Calculated properties

[optB88-vdW] Li-Mg-La-Pd compound Li₃MgLa₂Pd₄ (C222, No. 21) (remark: doubtful): energy relative to the composition-weighted average of Mg₂LaPd₂ and Li₂LaPd₂ in their I4/mmm forms = -9.878 meV atom⁻¹
[EAM (force field)] L12 Pd₃Cu (remark: without LO-TO splitting): highest phonon wavenumber at q = 0 (without LO–TO splitting) = 224 cm⁻¹
[r2SCAN+D3(BJ)] pyrite-type cadmium peroxide, -3.6% biaxial strain in the (110) plane (remark: without LO-TO splitting): highest phonon wavenumber at q = 0 (without LO–TO splitting) = 897 cm⁻¹
[hybrid DFT (HSE06)] Ga₂Al₂BSb₅ (R3m, No. 160): heat of formation = -0.03 eV per atom
[r2SCAN+D4] SrCaSF2 (I4mm), 1 + 1 superlattice: electron effective mass = 0.77 m₀
[DFT-PBEsol] Mg-Ag-Sn compound Mg₆AgSn (P4/mmm, No. 123) (remark: without LO-TO splitting): highest phonon wavenumber at q = 0 (without LO–TO splitting) = 267 cm⁻¹
[PET-OMat-S (machine-learned potential)] C54 TiGe2 (Fddd), -2% biaxial strain in the (100) plane: mean atomic volume = 15.7 Å³ per atom; vs expt.: unstrained TiGe2 (Fddd): volume 15.97 Å³/atom (diffraction)
[SOGGA] Fe-Rh compound FeRh₄ (I4/m, No. 87) (remark: not the ground state): heat of formation = -0.01 eV per atom
[DFT-PBEsol] GdCuOSe (P4/nmm), +2.25% uniaxial strain along [100]: c-axis lattice parameter = 8.476 Å, D_calc = 8.075 g/cm3, average distance from each atom to its closest neighbor = 2.360 Å, minimum first-shell coordination distance d_min of Se = 2.472 Å, longest Se bond length in the first coordination shell = 2.486 Å, ⟨ε_⊥⟩ = -0.675 %; vs expt.: unstrained GdCuOSe (P4/nmm): a = 3.919, c = 8.723 Å (powder X-ray diffraction)
[hybrid DFT (HSE06)] Sr2EuAl (P4mm): heat of formation = -0.07 eV per atom
[hybrid DFT (HSE06)] HgPb₂ZnTe₄ (mercury lead zinc telluride) (C2/m, No. 12): average DOS within approximately ±0.2 eV of the Fermi level = 0.084 states/eV per atom
[PET-OMat-S (machine-learned potential)] RhSi₂ (rhodium silicide) (Fm3̄m, No. 225): heat of formation = -0.49 eV per atom
[DFT-PBEsol] BaAg2SiS3Se (Cm): computed band gap = 0.70 eV
[hybrid DFT (HSE06)] Cd₃HgS₃Te (Cm, No. 8): D_calc = 5.680 g/cm3, average distance from each atom to its closest neighbor = 2.590 Å, unit cell dimension a = 15.83 Å, b-axis length = 4.297 Å, c-axis lattice parameter = 7.399 Å, lattice angle β of the conventional cell = 117.8 deg
[DFT-PBEsol] Ca-La-Pd-Au compound CaLaPd₆Au₄ (Immm, No. 71) (remark: without LO-TO splitting): highest phonon wavenumber at q = 0 (without LO–TO splitting) = 252 cm⁻¹
[hybrid DFT (HSE06)] Cu₂ZrTe₃ (copper zirconium telluride) (C2/m, No. 12): computed direct band gap = 0.676 eV
[HSE03] SrAu2InSn (Imm2): average DOS within approximately ±0.2 eV of the Fermi level = 0.424 states/eV per atom
[hybrid DFT (HSE06)] Ti₄ZnInN₂ (titanium zinc indium nitride) (P6̄m2, No. 187): min. optical phonon freq. at Γ (imag. as negative) = 80.15 cm⁻¹
[GFN1-xTB (tight binding)] cubic indium nitride, -3% biaxial strain in the (110) plane: strain energy per atom = 12.77 meV atom⁻¹, average in-plane stress (tensile positive) = -4.019 GPa
[DFT-PBEsol] Ba-Pd-Au compound BaPdAu₂ (R3̄m, No. 166) (remark: doubtful): ρ_ph(300 K) in the ab plane = 12.47 μΩ·cm, phonon-limited resistivity along the c axis at room temperature = 75.43 μΩ·cm, electron-phonon mass enhancement parameter λ = 0.384, electron mean free path (EMFP) at room temperature = 8.461 nm
[MACE-MPA-0 (machine-learned potential)] Ru-Li-Zn compound RuLiZn₂ (P4/mmm, No. 123): G_H = 49.16 GPa, E_VRH = 128.7 GPa, c11 = 194.1 GPa, c12 = 24.85 GPa, c13 = 106.9 GPa, c33 = 168.1 GPa
[optB88-vdW] Fe2P-type Pt₂Ge: computed band gap = 0.00 eV
[hybrid DFT (HSE06)] NbAg2 (P6/mmm), at 12 GPa: average DOS within approximately ±0.2 eV of the Fermi level = 0.188 states/eV per atom, mean Fermi speed = 7.139 10⁵ m/s
[DD-r2SCANH] Cs2ZnTiTe4 (I-42m): computed direct band gap = 2.659 eV
[DFT-PBEsol] MgCdS₂ (magnesium cadmium sulfide) (I4̄2d, No. 122): min. optical phonon freq. at Γ (imag. as negative) = 64.55 cm⁻¹, ⟨ε_∞⟩ = 5.032, zero-frequency electronic refractive index (directional average) = 2.243, birefringence Δn (n_e − n_o) = 0.003
[DFT-PBEsol] Hf₃TaCN₃ (Pmmm, No. 47): average DOS within approximately ±0.2 eV of the Fermi level = 0.306 states/eV per atom, G_H = 176.3 GPa, E_VRH = 440.3 GPa, VRH Poisson's ratio = 0.249, isotropic aggregate V_P = 6.116 km s⁻¹, shear sound speed (polycrystalline) = 3.537 km s⁻¹
[HSE03] Ni-Cu compound NiCu₄ (I4/m, No. 87): mean atomic volume = 11.6 Å³ per atom
[r2SCAN+D3(BJ)] AlGaN₂ (aluminum gallium nitride) (Cmmm, No. 65): mean atomic volume = 11.3 Å³ per atom
[hybrid DFT (HSE06)] LiCuInAlSe₄ (I4̄, No. 82): computed band gap = 2.22 eV
[hybrid DFT (HSE06)] La-Nb-Ru compound LaNb₂Ru₃ (P4/mmm, No. 123): mean atomic volume = 17.8 Å³ per atom
[DFT (r2SCAN)] InCdGaF₆ (indium cadmium gallium fluoride) (P312, No. 149), +3.6% biaxial strain in the (0001) plane: mean atomic volume = 17.1 Å³ per atom
[DFT (r2SCAN)] V4Nb (R-3m): mean atomic volume = 14.2 Å³ per atom